Computed values

HSE06 gives LiLa₄RhO₈ (No. 65) a calculated least direct gap of 1.86 eV.
r²SCAN gives Ba₅Si₂N₆ (No. 19) a density of 5.60 g/cm³, an energy above competing phases of 1 meV/atom and a cohesive energy of 4.80 eV/atom.
r²SCAN gives a (011) slab of FeRh₄Si₂ (No. 62) a surface energy of 2.20 J/m².
r²SCAN predicts that Ti₆Mn₅Al (No. 71) has a formation energy of -0.16 eV per atom.
r²SCAN predicts that a (110) slab of Ta₄FeCu (No. 124) has a work function of 3.67 eV.
r²SCAN gives a (210) slab of Mn₂CoAl (No. 216) a work function of 4.19 eV.
r²SCAN gives Na₄MgF₆ (No. 167) a density of 2.88 g/cm³, an energy above competing phases of 52 meV/atom and a cohesive energy of 4.18 eV/atom.
r²SCAN gives a neutral O vacancy in 4H-BaRhO3 (P63/mmc) a change of the net moment by a vacancy of -0.03 μB.
r²SCAN predicts that the (11-20) surface of LiGdTe2 (P3m1) has a surface energy of 0.51 J/m².
Experiment gives BiSbO4 (C2/c) a volume of 12.86 Å³/atom (293 K, diffraction). r2SCAN+rVV10 predicts that BiSbO₄ (No. 52) has a volume of 13.3 Å³ per atom.
r2SCAN+rVV10 predicts that KCaBr3 (Pnma) has a density of 3.27 g/cm³, an energy above competing phases of 9 meV/atom and a cohesive energy of 3.71 eV/atom.
r2SCAN+rVV10 gives MnTa₄C₂S₄ (No. 10) a largest atomic moment of 4.11 μB, a magnetisation of 0.00 T, a size of the spin polarisation at Fermi level of 0.00 % and a lead of parallel spins over the best other order of -20 meV per magnetic atom.
r²SCAN gives the (10-12) surface of HfZrAg2Ga2 (P-6m2) an adsorption energy of whole NH3 in r2SCAN of -1.39 eV.
r²SCAN predicts that CsFe₂S₃ (No. 63) has a density of 3.60 g/cm³, an energy above competing phases of -46 meV/atom and a cohesive energy of 4.11 eV/atom.
r2SCAN+rVV10 predicts that a (011) slab of orthorhombic AgInS₂ has a surface energy of 0.57 J/m².
the study of a defect (r2SCAN+rVV10, against HSE06's band edges) gives P at the S position (PS) in alacranite (As₈S₉) a defect's formation energy in mid-gap, under the growth that favours it of 1.71 eV.